DFT results

crystal  space group  system  method  remark  result  observed
A15 Mo3Ge(100) surface  -  -  the study of adsorption in HSE06+D4 (starting from r2SCAN's structures)  -  energy of adsorption of CO from the D4-corrected HSE06 hybrid functional -2.11 eV  -
CdGa2SnP4  I-42m, no. 121  -  HSE06+D3  -  net spin moment 0.00 μ_B/atom  -
YNiB4  I4/mmm, no. 139  -  r2SCAN+rVV10  -  formation energy per atom -0.64 eV per atom  -
Na3GaS3  P2_1/c, no. 14  -  r2SCAN meta-GGA  -  high-frequency dielectric constant ε_∞ (r2SCAN) 3.66  -
AlIrO4  Cmmm, no. 65  -  r2SCAN meta-GGA  -  mass density 7.96 g/cc; formation energy ΔE_cp relative to the most competing phases 41 meV atom⁻¹; crystal binding energy relative to isolated atoms 5.52 eV per atom; density of states at the Fermi level 0.03 per eV per atom  -
Ni3IrSi2  Pmc21  -  r2SCAN meta-GGA  -  formation energy per atom -0.56 eV per atom  -
L12 TiCo3  -  transition: Curie  r2SCAN linear response, Monte Carlo  -  Curie point from linear-response theory 892 K  -
Cu3Be(102) surface  P4/mmm, no. 123  -  the study of adsorption in HSE06 (starting from r2SCAN's structures)  -  adsorption energy E_ads of H at the HSE06 level -0.44 eV  -
Li2FePd3  P4/mmm  -  r2SCAN meta-GGA  -  compression modulus 103 GPa  -
CuSb2As  P4mm, no. 99  -  r2SCAN meta-GGA  -  volume 22.2 A^3/atom  -
MgNbFe4(100) surface  F-43m, no. 216  -  r2SCAN meta-GGA  -  work function Φ 3.91 eV  -
FeNi8  I4/mmm  (411) surface  r2SCAN meta-GGA  -  surface energy 2.50 J m⁻²  -
Y3ScO6  Ia-3, no. 206  -  HSE06 hybrid DFT  -  formation energy per atom -3.70 eV per atom  -
BaRh2Ge2  I4/mmm, no. 139  -  r2SCAN meta-GGA  -  compression modulus 71 GPa  -
scheelite-type NaTcO4  -  -  r2SCAN+rVV10  -  formation energy per atom -1.81 eV per atom  -
Pt3Bi2Se2  I2_13, no. 199  -  r2SCAN meta-GGA  -  modulus of rigidity (G) 14 GPa; E-modulus 41 GPa  -
LaSnO  P4/nmm  face: (0 0 1)  r2SCAN, with faces that a learned potential relaxed and DFT didn't  -  E_form of a 5 nm particle from MLFF-relaxed slabs not re-relaxed in DFT -2.154 eV per atom  -
VFe4Co  P4/mmm, no. 123  -  r2SCAN meta-GGA  -  volume 11.8 A^3/atom  -
TmTaO4  P2/c, no. 13  -  HSE06 hybrid DFT  4f levels left out  theoretical E_g (direct) 6.12 eV  -
Ag2BeSiO4  Pca2_1, no. 29  -  r2SCAN meta-GGA  -  energy of the self-trapped hole level above the valence band maximum 1.87 eV; energy gain upon hole self-trapping 0.77 eV  -
VF4  P2_1/c, no. 14  -  r2SCAN meta-GGA  -  mass density 3.30 g/cc; crystal binding energy relative to isolated atoms 4.74 eV per atom  density 3.15 g/cm³ (293 K, pyknometry), cohesive energy 4.63 eV per atom (heats of formation)
Ti3Sn2O10(110) surface  Cmm2, no. 35  -  r2SCAN meta-GGA  -  surface energy 1.11 J m⁻²  -
AgGaAl4S8  P-42m, no. 111  -  HSE06 hybrid DFT  -  net spin moment 0.00 μ_B/atom  -
HoTl3  Pm-3m  no spin  r2SCAN meta-GGA  -  formation energy per atom -0.28 eV per atom  -
Al2WO6  P-31m, no. 162  -  r2SCAN meta-GGA  -  theoretical electronic band gap 2.82 eV  -
CaMgCu4  F-43m  (311) surface  r2SCAN meta-GGA  -  surface energy 1.11 J m⁻²  -
Cr3Rh5  Amm2  -  r2SCAN meta-GGA  -  formation energy per atom -0.15 eV per atom  -
RbIrAs(001) surface  P4/nmm, no. 129  -  optB86b-vdW  -  work function Φ 2.56 eV  -
Ba3CoO5  I4/mcm, no. 140  face: (0 0 1)  a learned potential, on slabs that it relaxed and DFT didn't  -  weighted surface energy ⟨γ⟩ from the Wulff construction (slabs optimised with an ML potential, not with DFT) 0.89 J m⁻²; area fraction of the dominant facet family in the Wulff shape (MLIP-relaxed slabs, no DFT relaxation) 44 %; equilibrium crystal shape (ECS) flatness (slabs relaxed by ML potential, not DFT) 1; Wulff shape elongation (MLIP-relaxed slabs, no DFT relaxation) 1.142; sphericity Ψ of the Wulff construction from slabs optimized with a machine-learned interatomic potential and not with DFT 0.95; {001} contribution to the surface area of the equilibrium crystal shape (ECS), from slabs optimized with an ML potential rather than DFT 2 %  -
Nb5Ge4  Pnma, no. 62  -  r2SCAN meta-GGA  -  net spin moment 0.00 μ_B/atom  -
Eu3Ag2  P4/mbm, no. 127  -  r2SCAN meta-GGA  -  volume 30.7 A^3/atom  volume 32.32 Å³/atom (diffraction)
cubic ZnS  -  -  r2SCAN+rVV10  -  formation energy per atom -0.98 eV per atom  formation enthalpy -206.1 kJ/mol